DFT results

| Crystal | Symmetry | System | Functional | V/N [Å3/atom] | lab value |
|---|---|---|---|---|---|
| orthorhombic Hg2PbTe3 | Cmc21, No. 36 | - | DFT (PBEsol) | 38 | - |
| Hf2S | P63/mmc | - | MACE-MPA-0 (machine-learned potential) | 20 | - |
| monoclinic ZrNbSn2Se8 | Pm, No. 6 | - | r2SCAN+D3(BJ) | 26 | - |
| orthorhombic ZrRhGa | Pnma, No. 62 | - | r2SCAN+SOC | 17 | - |
| cubic trisilicon tetranitride | - | [110] axis strained uniaxially by +0.8% | PET-OMAD-S (machine-learned potential) | 8 | unstrained Si3N4 (P63/m): volume 10.39 Å³/atom (200 K, diffraction) |
| monoclinic Au2CdGeSe3Te | Cm, No. 8 | - | r2SCAN meta-GGA | 27 | - |
| hexagonal SrSnO3 (strontium tin oxide) | P63mc, No. 186 | at 15 GPa | r2SCAN meta-GGA | 13 | SrSnO3 (Pnma) at ambient pressure: volume 13.07 Å³/atom (diffraction) |
| orthorhombic La3Ni2Sn7 | Cmmm, No. 65 | - | DFT (PBEsol) | 24 | - |
| tetragonal TaFeGa5 | P4/mmm, No. 123 | - | WC | 15 | - |
| hexagonal Hf5Ga4 | P63/mcm, No. 193 | - | DFT (PBEsol) | 18 | - |
| Ba4Cu2Au | P1 | Cm order | r2SCAN meta-GGA | 39 | - |
| tetragonal Ti2Rh | I4/mmm, No. 139 | [001] axis strained uniaxially by -3% | MS-PBEl | 15 | - |